Simulation summary

C2N2H5Cl (Cmc21) was studied in GW (G0W0@r2SCAN), where its computed minimum direct energy gap equals 9.005 eV.

Within HISS, a (11-20) slab of Rb2K2BeAs2 (about 8 Å thick (on the ordered crystal's own axes), with Mg for the outermost Be) is found to have a computed minimum direct energy gap of 0.933 eV.

Within DFT-LDA, anatase titanium dioxide (I41/amd) is found to have a computed minimum direct energy gap of 2.416 eV. Measurements on it find a smallest direct gap of 3.5 eV (anatase).

The (100) surface of Mg2Cd3Te5 (C2) (10.2 Å film) was studied in hybrid DFT (HSE06), where its computed minimum direct energy gap equals 1.942 eV. When Cd0.6Mg0.4Te (alloy, F-43m) is measured, the band gap is 2.35 eV (film, 5 K).

Within HISS, the (010) surface of Tl2PdClBr3 (Amm2) (20.2 Å film) is found to have a computed minimum direct energy gap of 2.655 eV.

The (110) surface of Cs2KInCl6 (Fm-3m) (15.4 Å film) was studied in hybrid DFT (HSE06), where its computed minimum direct energy gap equals 4.851 eV.

A 2D form of Ge3S2I2 (C2/m) (1 layer) was studied in hybrid DFT (HSE06), where its computed minimum direct energy gap equals 1.692 eV.

The (100) surface of beta-PbO2 (P42/mnm) (5.0 Å film) was studied in GW (G0W0@r2SCAN), where its computed minimum direct energy gap equals 2.317 eV.

Within hybrid DFT (HSE06), a (100) slab of HfZrSn2S8 (about 12 Å thick, with Te for the outermost S) is found to have a computed minimum direct energy gap of 0.595 eV.

A (100) slab of Cd2HgTe3 (about 14 Å thick ({11-20} on the underlying hexagonal axes), with S for the outermost Te) was studied in DFT (PBEsol), where its computed minimum direct energy gap equals 0.797 eV.

Within HSEsol, Hg3ZrSe2Br6 (P21/c) is found to have a computed minimum direct energy gap of 2.996 eV.

Within DFT (PBEsol), zinc oxide (Pbca) is found to have a computed minimum direct energy gap of 0.741 eV. In the lab, ZnO (adamantine, P63mc) shows a band gap of 3.3 eV (300 K).